First-principles data

With DFT (r2SCAN), we obtain for ZnGaAl6 in Fm-3m, #225 an E_f of 0.05 eV per atom. With hybrid DFT (HSE06), we obtain for barium metaniobate in Pbam, #55 an E_f of -2.96 eV per atom. Calculations on Sc2AlGe2 in Immm, #71 with DFT (r2SCAN) yield an E_f of -0.72 eV per atom. Experiment gives KClO4 (Pnma) a formation enthalpy of -432.8 kJ/mol (298.15 K, evaluated thermochemical table). Calculations on potassium chlorate(VII) in P41212, #92 with DFT (r2SCAN) yield an E_f of -0.72 eV per atom. Calculations on Cs3BiBr6 in R-3c with DFT (PBE) yield an E_f of -1.45 eV per atom. Calculations on Hf9Re3PtSi in P63/mmc, #194 with DFT (r2SCAN) yield an E_f of -0.52 eV per atom. Calculations on Sc2FeB2 in P4/nmm, #129 with DFT (r2SCAN) yield an E_f of -0.04 eV per atom. Calculations on BaCrF4 in I4/mcm with DFT (PBE) yield an E_f of -3.08 eV per atom.